DFT results

HSE06 run on rubidium tellurite in P321, no. 150, +1.5% biaxial strain in the (0001) plane, other dimensions held finished: calculated band-gap energy = 4.78 eV
HSE06 run on Ag5Cu3 in P4/mmm, +1.5% uniaxial strain along [110], other dimensions held finished: calculated band-gap energy = 0.00 eV
HSE06 run on barium triselenide in P-42_1m, no. 113, +1.2% uniaxial strain along [100] finished: calculated band-gap energy = 1.87 eV; vs experiment: unstrained BaSe3 (P-421m): band gap = 1.6 eV (powder, optical absorption edge)
HSE06 run on RbMg4As3 in P4/mmm, no. 123 finished: calculated band-gap energy = 1.72 eV
HSE12s run on CsRb3TlBr5 in P1 finished: calculated band-gap energy = 4.68 eV
HSE06 run on WTaGeSi3 in Cm, no. 8 finished: calculated band-gap energy = 0.00 eV
r²SCAN run on Ge2Sn5C in Pmm2, no. 25 finished: calculated band-gap energy = 0.00 eV
HSEsol run on ScAg2Zn3 in P6/mmm, no. 191 finished: calculated band-gap energy = 0.00 eV
GW (G0W0 from r²SCAN) run on Al2ZrO5 in Cmcm, -0.5% biaxial strain in the (001) plane finished: calculated band-gap energy = 7.18 eV
MVS run on ordered CaMgAu2Al0.5Ga0.5 in C222, no. 21, -4.5% biaxial strain in the (010) plane finished: calculated band-gap energy = 0.00 eV
TASK run on BeInAlTeSe3 in P1, no. 1, at 1.5 GPa finished: calculated band-gap energy = 2.40 eV
GGA-PBEsol run on In3AlPAs3 in P3m1 finished: calculated band-gap energy = 0.17 eV
HSE06+D3 run on ordered Si0.25Ge0.75Cl2 in Pm, no. 6 finished: calculated band-gap energy = 2.54 eV
GGA-PBEsol run on BaMn2Bi2O in P4/mmm, no. 123 finished: calculated band-gap energy = 0.00 eV
GGA-PBEsol run on ordered Cd0.6Mg0.4Se in R3m, no. 160, +3.6% shear strain between [1-100] and [11-20] finished: calculated band-gap energy = 0.87 eV
HSE12 run on RbNaLi2S2 in P4mm finished: calculated band-gap energy = 3.63 eV
HSE12s run on Ir3Rh in Pm-3m, no. 221 finished: calculated band-gap energy = 0.00 eV
optB88-vdW run on TaWTi2Si4 in Pmm2, no. 25 finished: calculated band-gap energy = 0.00 eV
PBE0 run on M-yttrium tantalate in C2/c, no. 15, +2% uniaxial strain along [100] finished: calculated band-gap energy = 6.60 eV; vs experiment: unstrained YTaO4 (C2/c): band gap = 5.0 eV (transmittance)
LDA run on CsMgBeBr5 in P1, on the lattice of CsMgBeCl5 finished: calculated band-gap energy = 4.11 eV
GGA-PBEsol run on Ta4WMoAg2 in Amm2, on the lattice of Ta4WMoRu2 finished: calculated band-gap energy = 0.00 eV
HISS run on Mo2P3 in P-6m2, no. 187, +2.25% biaxial strain in the (0001) plane, other dimensions held finished: calculated band-gap energy = 0.00 eV
HSEsol run on AuLi2PSe4 in I-42m, no. 121 finished: calculated band-gap energy = 1.80 eV
PBE0 run on copper(I) oxide in Pn-3m, no. 224, +2% biaxial strain in the (110) plane finished: calculated band-gap energy = 2.72 eV; vs experiment: unstrained Cu2O (Pn-3m): band gap = 2.02 eV
HSE06 run on TiRh2Al in Fm-3m, no. 225 finished: calculated band-gap energy = 0.00 eV
r²SCAN run on CsPbCO3F in P-6m2, no. 187 finished: calculated band-gap energy = 3.98 eV; vs experiment: band gap = 4.1 eV (experimental value quoted from Tran et al. 2014)
HSE06 run on Al2BPAs2 in P3m1, no. 156, +1% biaxial strain in the (0001) plane finished: calculated band-gap energy = 1.06 eV
GGA-PBEsol run on CsLiHgS2 in I-4m2, no. 119, on the lattice of CsLiHgSe2 finished: calculated band-gap energy = 1.09 eV
HSE06 run on SrLa2SnO6 in R-3, no. 148 finished: calculated band-gap energy = 5.37 eV
GGA-PBEsol run on Gd2S3-type scandia in Pnma, no. 62 finished: calculated band-gap energy = 2.30 eV; vs experiment: Sc2O3 (Ia-3): band gap = 6.0 eV (approximate)
GGA-PBEsol run on K2NiF4-type Ba2ZrO4, +1% uniaxial strain along [100] finished: calculated band-gap energy = 2.95 eV
HISS+SOC run on Sb6S3Se2Te4 in Cm, no. 8, at 1.5 GPa finished: calculated band-gap energy = 0.16 eV